Calculated properties

According to r2SCAN, Ir5Co4 in Immm has a highest magnetic moment on any atom of 1.91 μB, a volume magnetization μ0M of 0.00 T, an absolute value of the spin polarization at EF of 0.00 % and a lowest energy among non-FM spin configurations, referenced to FM of -27 meV per magnetic atom.
At the r2SCAN level, V2TeO7 in P212121 shows a mean atomic volume of 16.7 Å^3/atom.
According to r2SCAN, Mn5Ge4O18 in P-421m (remark: the magnetic order is undecided) has a total magnetic moment per atom of 0.00 μ_B/atom.
According to r²SCAN+U, CuBaO2(1 3 1) in Cmcm has an E_surf of 0.83 J m-2.
According to HSE06, Sc4Al2O9 in P-3c1 has a computed smallest direct band-gap energy Eg,dir of 6.28 eV.
At the r2SCAN level, Sc2C in R-3m shows a crystallographic density Dx of 3.18 g/cm^3, a decomposition energy (negative if stable) of -80 meV per atom, an E_coh per atom of 5.80 eV/atom and a density of states at the Fermi level of 0.54 per eV per atom.
At the r2SCAN level, NiAu2Pb6 in P-62m shows a G of 17 GPa and a modulus of elasticity in tension of 48 GPa.
At the r²SCAN+rVV10 level, VNbO5 in Pnma shows a G of 30 GPa and a modulus of elasticity in tension of 71 GPa.
According to RPBE, Be2Ni3(0 0 1) in I4/mmm has an Ead of H using RPBE of -0.45 eV, an energy of adsorption of OH (GGA-RPBE) of -0.15 eV and a ΔE(*H) − ΔE(*OH) (GGA-RPBE) of -0.30 eV.
According to r²SCAN+rVV10, Zn3MgSrSe5 in P213 has a bulk modulus of 49 GPa.
At the r²SCAN+U level, NbV2O6 in Pc shows a crystallographic density Dx of 5.02 g/cm^3.
According to HSE06, CuBi2O4 in P42/mbc has a computed smallest direct band-gap energy Eg,dir of 3.39 eV.
According to HSE06+D3, SnHfS4 in P2/m has a computed smallest direct band-gap energy Eg,dir of 1.53 eV, a computed energy gap including spin-orbit interaction of 0.68 eV, a crystallographic density Dx of 5.43 g/cm^3 and a decomposition energy (negative if stable) of 61 meV per atom.
At the diffusion Monte Carlo on cohesion (with LDA's fixed nodes) level, Ca3Mg2As2Te2 in R-3m shows an atomisation energy per atom calculated with diffusion QMC of 3.69 eV/atom.
According to r2SCAN, hexagonal Al2CaO4(11-22) has an E_surf of 1.56 J m-2.
According to r2SCAN, ZrMnAl in Cmcm has a ΔHf of -0.42 eV/atom.
At the r2SCAN level, NbO2Br in P4/n shows a computed smallest direct band-gap energy Eg,dir of 2.07 eV.
According to r2SCAN, Be3W2Si in Cmcm has a total magnetic moment per atom of 0.00 μ_B/atom.
According to r2SCAN, Bi3CrGeVO12 in P21/m has a mean atomic volume of 15.1 Å^3/atom.
According to PBEsol, Dy2NaRbO4 in P63/mmc has a crystallographic density Dx of 6.78 g/cm^3.
According to PBEsol, Zn7CdAs8O28 in P1 has a crystallographic density Dx of 5.11 g/cm^3.
At the r2SCAN level, Hf2C(2 1 1) in Fd-3m shows an E_surf of 2.63 J m-2.
According to HSE06, Al2MgO4 in Pnma has a computed band gap of 6.60 eV.
According to r2SCAN, La2WO6 in P212121 has a mean atomic volume of 14.9 Å^3/atom. As measured, La2WO6 (Pmn21) has a volume of 15.04 Å³/atom (298 K, diffraction).
At the r²SCAN, against HSE06's band edges level, a nitrogen atom occupying an oxygen lattice site (N_O) in δ-Y2Si2O7 in Pnma shows a defect donor level below the conduction band edge of 6.08 eV, a N acceptor ionization energy of 2.74 eV and a depth ΔE of the deepest defect level from the closer of Ec and Ev of 2.74 eV.
At the HSE06 level, AlCsTe2 in C2/c shows a computed smallest direct band-gap energy Eg,dir of 2.79 eV, a computed energy gap including spin-orbit interaction of 2.71 eV, a crystallographic density Dx of 4.27 g/cm^3 and a decomposition energy (negative if stable) of -93 meV per atom.
At the a learned potential, on slabs that it relaxed and DFT didn't level, HfTaC2 in R-3m shows an average surface energy of the equilibrium crystal shape from slabs relaxed with a machine-learned potential rather than DFT of 2.10 J m-2, a percentage area of the dominant form in the equilibrium habit, from slabs optimised with a machine-learned interatomic potential and not DFT of 100 %, a flatness of the equilibrium crystal shape from slabs relaxed with a machine-learning potential rather than DFT of 1, an equilibrium morphology elongation (slabs optimised with an ML potential, not with DFT) of 1 and a Wulff shape sphericity (MLIP-relaxed slabs, no DFT relaxation) of 0.81.
According to r2SCAN, Ta4CuBi10LaO28(0 0 1) in P1 has an E_surf of 0.50 J m-2.
At the r2SCAN level, AlPtYO5 in Pbam shows a ΔHf of -2.50 eV/atom.
According to r2SCAN, PtInSn in F-43m has a ΔHf of -0.56 eV/atom.
According to r²SCAN, with faces that a learned potential relaxed and DFT didn't, LiFe4B4 in P42/n has a formation energy of a 5 nm nanoparticle from MLIP-relaxed slabs (no DFT relaxation) of 0.072 eV/atom.
According to r2SCAN, the (301) surface of KRu4Sb12 in Im-3 has an E_surf of 0.86 J m-2.